At the PET-OMat-S (machine-learned potential) level, C54 titanium disilicide ((100) plane strained biaxially by -0.8%) shows a volume of 14.0 Å³ per atom. When unstrained TiSi2 (Fddd) is measured, the volume is 14.14 Å³/atom (diffraction).
According to DFT-r2SCAN, La4AlPt3Ge4 (space group C2) has a volume of 23.3 Å³ per atom.
At the DFT-r2SCAN level, Hf2PdIr (space group Fm-3m) shows a volume of 17.6 Å³ per atom.
According to DFT-r2SCAN, SrGaB2O6 (space group R-3, No. 148) ((0001) plane strained biaxially by -1%) has a volume of 11.3 Å³ per atom.
According to DFT-r2SCAN, NbNi2 (space group Cmcm, No. 63) ((001) plane strained biaxially by +1.6%) has a volume of 13.2 Å³ per atom.
According to DFT-r2SCAN, LiTa3O8 (space group Cm, No. 8) has a volume of 13.3 Å³ per atom. In experiments on LiTa3O8 (C2/c), the volume is 11.41 Å³/atom (diffraction).
At the DFT-PBEsol level, ordered Cd0.8Mg0.2S (space group R3m, No. 160) shows a volume of 24.3 Å³ per atom.
At the vdW-DF3-opt1 level, TaAu (space group P4/nmm, No. 129) shows a volume of 17.4 Å³ per atom.
According to MACE-MPA-0 (machine-learned potential), Zr2FeRh (space group Cmmm) has a volume of 16.9 Å³ per atom.
At the r²SCAN+SOC level, ruthenium aluminide (space group Cmme, No. 67) shows a volume of 13.7 Å³ per atom. In the lab, RuAl (Pm-3m) shows a volume of 13.39 Å³/atom (diffraction).
According to TM, TiNiPd2 (space group P4/mmm, No. 123) (under an applied pressure of 9 GPa) has a volume of 13.1 Å³ per atom.
At the DFT-PBEsol level, hexagonal Ni3In ((11-20) plane strained biaxially by +1.5%) shows a volume of 12.7 Å³ per atom.
At the PBEsol+D3 level, ordered CsNa1.5Li0.5Sb0.5As0.5 (space group Pm, No. 6) shows a volume of 32.4 Å³ per atom.
According to PET-OMat-S (machine-learned potential), LaRu3B2 (space group P6/mmm, No. 191) has a volume of 13.7 Å³ per atom. Experimentally, LaRu3B2 (P6/mmm) has a volume of 13.63 Å³/atom (diffraction).
According to PET-OMAD-S (machine-learned potential), ZrSnO4 (space group Cmmm, No. 65) has a volume of 12.5 Å³ per atom.
At the DFT-HSE06 level, ScZrTi2Sb2 (space group I4mm) shows a volume of 20.5 Å³ per atom.
According to DFT-HSE06, Sr3In2SnGe (space group Imm2, No. 44) has a volume of 32.6 Å³ per atom.
At the DFT-HSE06 level, cubic BaSnO3 (space group Pm-3m) shows a volume of 14.0 Å³ per atom. Experimentally, it has a volume of 13.87 Å³/atom (diffraction).
According to r²SCAN+rVV10, rhombohedral boron nitride has a volume of 8.7 Å³ per atom. As measured, BN (F-43m) has a volume of 5.91 Å³/atom (diffraction).
At the r²SCAN+SOC level, RhCu5 (space group R32, No. 155) shows a volume of 12.0 Å³ per atom.
According to N12, cubic indium nitride has a volume of 15.4 Å³ per atom. When InN (P63mc) is measured, the volume is 15.39 Å³/atom (diffraction).
According to SevenNet-0 (machine-learned potential), ZrRuIrSi2 (space group I-4m2, No. 119) has a volume of 15.7 Å³ per atom.
According to DFT-r2SCAN, Mg2ZrS3O (space group Cm) has a volume of 21.3 Å³ per atom.
According to MS-B86bl, Ba2RuN2 (space group I4/mmm, No. 139) has a volume of 23.0 Å³ per atom.